Task: estimate the DFT-PBE result for the (11-20) surface of Si2GeSn (P3m1) (8.1 Å film, hydrogen-capped).
Answer: calculated lowest direct band-gap energy E_dir 1.589 eV

Q: What does DFT-PBEsol give for the (010) surface of wolframite-type MgWO4 (P2/c) (11.5 Å film)?
A: The calculated lowest direct band-gap energy E_dir is 3.515 eV.
As measured, bulk MgWO4 (wolframite, P2/c) has a band gap of 4.06 eV (direct, optical absorption).

Q: What does HSE06@PBE give for rock-salt magnesium selenide (110) (Fm-3m) (film 3.9 angstroms in thickness)?
A: The calculated lowest direct band-gap energy E_dir is 2.607 eV.
As measured, bulk MgSe (zincblende, F-43m) has a band gap of 4.0 eV.

Task: estimate the PBE0@PBE result for InGa4AlN6 (010) (Cm) (film 4.9 angstroms in thickness).
Answer: calculated lowest direct band-gap energy E_dir 3.130 eV

Q: What does HSE06@PBE give for SiO2 (I-4)?
A: The calculated lowest direct band-gap energy E_dir is 7.430 eV.
Experimentally, SiO2 (P42/mnm) has an optical gap of 8.75 eV (single crystal, 290 K, optical absorption threshold).

Task: estimate the HSE06@PBE result for tantalum(V) oxide (Ta2O5) (Pmmn).
Answer: calculated lowest direct band-gap energy E_dir 4.542 eV
In experiments on Ta2O5 (Amm2), the band gap is 4.0 eV (powder, diffuse reflectance).

Task: estimate the DFT-PBEsol result for ordered Sn0.5Ge0.5O2 (110) (I4_1md) (film 9.2 angstroms in thickness).
Answer: calculated lowest direct band-gap energy E_dir 1.718 eV

Q: What does HSE06@PBE give for the (100) surface of GaAlN2 (Pmn21) (4.8 Å film)?
A: The calculated lowest direct band-gap energy E_dir is 2.770 eV.

Q: What does PW91 give for a (010)-oriented film of BaSnS2 (approximately 12 Å thick, with Sr on the outermost Ba sites)?
A: The calculated lowest direct band-gap energy E_dir is 1.828 eV.

Q: What does hybrid DFT (HSE06) give for β-lead difluoride (111) (film 13.8 angstroms in thickness)?
A: The calculated lowest direct band-gap energy E_dir is 5.762 eV.
As measured, bulk PbF2 (cubic, Fm-3m) has a band gap of 5.0 eV.

Task: estimate the DFT-PBEsol result for LiBaBi (10-10) (P-62m) (film 14.5 angstroms in thickness).
Answer: calculated lowest direct band-gap energy E_dir 0.445 eV

Q: What does vdW-DF-cx give for MoSnSi (P3_212)?
A: The calculated lowest direct band-gap energy E_dir is 0.357 eV.